Computed values

Within r2SCAN, calcium vanadium nitride (Ca3VN3) in Cmcm is found to have a calculated least direct gap of 1.26 eV.
Within r²SCAN+rVV10, K3Zn(NO3)Cl4 in Pnma is found to have a formation energy of -1.6 eV per atom.
Within r²SCAN+rVV10, thallium beryllium fluoride (TlBe2F5) in P321 is found to have a density of 4.81 g/cm³, an energy above competing phases of 2 meV/atom and a cohesive energy of 4.96 eV/atom.
Within PBE, zirconium osmium silicide (Zr6Os7Si5) in P-62m is found to have a magnetic moment of 0.0 μB per atom.
lithium copper fluoride (LiCuF4) in I41md was studied in r2SCAN, where its density equals 4.02 g/cm³, its energy above competing phases equals 6 meV/atom and its cohesive energy equals 3.68 eV/atom.
lanthanum rhenium oxide (La2ReO5) in I4/m was studied in PBE, where its magnetic moment equals 0.0 μB per atom.
Cu3Au-type TaIr3 was studied in r2SCAN, where its volume equals 15 Å³ per atom. Experimentally, TaIr3 (Pm-3m) has a volume of 14.70 Å³/atom (diffraction).
manganese fluoride (MnF3) in I4122 was studied in r²SCAN+U, where its magnetic moment equals 0.0 μB per atom.
CoAs in Pnma was studied in r2SCAN, where its formation energy equals -0.2 eV per atom. In the lab, it shows a formation enthalpy of -56.9 kJ/mol, or -0.295 eV/atom.
Within r2SCAN, K9Au in P63/m is found to have a volume of 72 Å³ per atom.
sodium phosphide (Na3P) in Fm-3m was studied in r²SCAN+rVV10, where its shear modulus equals 18 GPa and its Young's modulus equals 45 GPa.
Within r2SCAN, Na4GeO4 in P-1 is found to have a density of 3.14 g/cm³, an energy above competing phases of -123 meV/atom and a cohesive energy of 4.05 eV/atom.
uranium nickel phosphide (UNi4P2) in P42/mnm was studied in r2SCAN, where its formation energy equals -0.7 eV per atom.
Within r2SCAN, Rb2PbPdF6 in Fm-3m is found to have a largest atomic moment of 1.37 μB, a magnetisation of 0.00 T and a lead of parallel spins over the best other order of -29 meV per magnetic atom.
vanadium technetium fluoride (VTcF6) in R-3 (element: V) was studied in r²SCAN+U+V (U and V by linear response), where its largest moment of an atom by r2SCAN+U+V equals 2.26 μB.
Within r2SCAN, yttrium scandium silicide (YSc2Si2) in P42/mnm is found to have a density of 3.73 g/cm³, an energy above competing phases of 60 meV/atom, a cohesive energy of 5.08 eV/atom and a states at Fermi level of 0.64 per eV per atom.
barium tantalum iridium selenide (Ba2TaIrSe6) in Pnnm was studied in r²SCAN+rVV10, where its density equals 7.23 g/cm³, its energy above competing phases equals 41 meV/atom and its cohesive energy equals 5.03 eV/atom.
manganese germanide (MnGe) in P63/mmc was studied in r2SCAN, where its formation energy equals -0.1 eV per atom.
Within r²SCAN+D4, (SF2)(N3S3F3) in P1 is found to have a density of 2.17 g/cm³ and an energy above competing phases of 402 meV/atom.
Within r²SCAN+U, chiolite-type Na5Cr3F14 (remark: the magnetic order is undecided) is found to have a largest atomic moment of 2.40 μB, a magnetisation of 0.00 T and a lead of parallel spins over the best other order of -1 meV per magnetic atom. In the lab, Na5Cr3F14 (chiolite) shows a saturation moment per atom of 0.135 μB (4.2 K).
Al3CrO6 in C2/m was studied in r²SCAN+U, where its formation energy equals -3.0 eV per atom.
strontium bismuth oxide (SrBi2O6) in P-31m was studied in r²SCANh, where its volume equals 16 Å³ per atom. Experiment gives it a volume of 15.77 Å³/atom (diffraction).
TlI3Cl6 in R-3 was studied in r2SCAN, where its volume equals 40 Å³ per atom.
titanium vanadium oxide (TiV3O6) in R3 was studied in r²SCAN+U, where its magnetic moment equals 0.0 μB per atom.